1. β-SbO₂: DFT-PBEsol minimum distance from Sb to its nearest neighbors 1.987 Å, distance from Sb to its farthest first-shell neighbor 2.214 Å
2. Bi₂In₂Se₃Te₃ in Cm, no. 8: DFT (LDA) calculated VBM–CBM gap 0.00 eV
3. Ti₄CdSnC₂ in P6̄m2, no. 187, cell parameters taken from Zr₄CdSnC₂: WC electronic DOS in a window of about ±0.2 eV centered on the Fermi energy 0.626 states/eV per atom
4. YbGePCl in R3m, +1.6% biaxial strain in the (0001) plane: rev-vdW-DF2 volume 24.2 Å³ per atom
5. VMo₂S₃Se₃ in P3m1, no. 156, cell parameters taken from NbMo₂S₃Se₃: optB88-vdW total magnetic moment per atom 0.09 μB/atom
6. Ti₃Co₃GeSi₂ in P6̄2m, no. 189, at 12 GPa: DFT-PBE electronic DOS in a window of about ±0.2 eV centered on the Fermi energy 0.695 states/eV per atom
7. beta-GaSe in P63/mmc, +1.6% biaxial strain in the (0001) plane: PBEsol+D3(BJ) volume 23.6 Å³ per atom [experiment: unstrained GaSe (P63/mmc): volume = 24.13 Å³/atom (diffraction)]
8. RePd9 in P-6m2: PET-OMat-S (machine-learned potential) ΔH_f 0.02 eV atom⁻¹
9. NaBeAs in F-43m: DFT-PBE calculated minimum direct energy gap 1.716 eV
10. CoCuPt in P6₃/mmc, no. 194: DFT-PBEsol calculated VBM–CBM gap 0.00 eV
11. BeCd4Se2Te3 in Cm, -1% uniaxial strain along [001]: HSE06@PBE calculated minimum direct energy gap 1.358 eV
12. Na₄Li₂Co₃O₆ in C2/c, no. 15: PBE+U ΔH_f -1.53 eV atom⁻¹
13. BaSrHfTiO₆ in Pmm2, no. 25, (001)-plane biaxial strain: -4.5%: DFT (LDA) one-third of the trace of the high-frequency dielectric tensor 4.966, static refractive index n(0) averaged over directions 2.228, softest optical mode frequency at q = 0 (negative if unstable) 34.02 cm-1
14. 2H-SiC, wurtzite starting geometry: DFT-PBEsol volume 10.5 Å³ per atom [experiment: volume = 10.34 Å³/atom (diffraction)]
15. PbSe, sheet: PET-OMAD-S (machine-learned potential) softest optical mode frequency at q = 0 (negative if unstable) 34.15 cm-1
16. CdGeAs₂ in Aem2, no. 39: PET-OMAD-S (machine-learned potential) ΔH_f -0.03 eV atom⁻¹ [experiment: CdGeAs2 (I-42d): formation enthalpy = -64.8 kJ/mol]
17. Mg₂TiSiO₆ in R3, no. 146: DFT-HSE06 calculated VBM–CBM gap 5.21 eV
18. NiP₂S₄ in C2/m, no. 12, cell parameters taken from NiV₂S₄: DFT-PBE calculated VBM–CBM gap 0.00 eV
19. BaSrF₄ in P4/mmm, no. 123: PBE+SOC calculated minimum direct energy gap 6.606 eV
20. InAsO₄ in P3₁21, no. 152, cell parameters taken from GaAsO₄: DFT-PBEsol nearest-neighbor distance averaged over all atoms 1.766 Å, mean In-site bond distance (CN = 4) 2.060 Å
21. NiO₈Cl₂, sheet, biaxially strained in plane by +1%: PBEsol+U largest single-site spin moment (m_max) 1.726 μ_B, E_strain 0.603 meV/atom, average in-plane stress σ_2D (+ tensile, − compressive) 0.513 N/m
22. C in R-3m, +0.5% uniaxial strain along [1-100]: vdW-DF2 volume 9.3 Å³ per atom [experiment: unstrained C (Fd-3m): volume = 5.67 Å³/atom (diffraction)]
23. ScAlO₃ in R3m, no. 160: DFT-PBE volume 10.6 Å³ per atom [experiment: ScAlO3 (Pnma): volume = 9.30 Å³/atom (293 K, diffraction)]
24. face-centered cubic Ir: DFT-PBEsol elastic tensor component C44 286.6 GPa, Poisson's ratio ν_H in the Hill approximation 0.240, polycrystalline longitudinal sound velocity 5.600 km/s, polycrystalline shear wave velocity 3.276 km/s, θ_D from elastic constants 448.2 K [experiment: C44 = 270 GPa (0 K), Poisson's ratio = 0.26 (fcc, 298 K, annealed), longitudinal speed of sound = 5.38 km/s (298 K), transverse speed of sound = 3042 m/s (polycrystal, 293 K), Debye temperature = 420 K (calorimetric, limit T to 0 K)]